Compound	Space group	System	Functional	Remark	Top optical phonon [cm⁻¹]	observed
α-Sn	-	-	MS2	without LO-TO splitting	189	Sn (alpha (diamond cubic), Fd-3m): highest zone-centre phonon 196.7 cm⁻¹ (film, 300 K, Raman mapping)
ordered LiCl0.8Br0.2	I4/mmm, #139	under 12 GPa	PBEsol	without LO-TO splitting	460	LiCl0.8Br0.2 (alloy, Fm-3m): highest zone-centre phonon 189 cm⁻¹ (film, 295 K, far-infrared transmission minimum)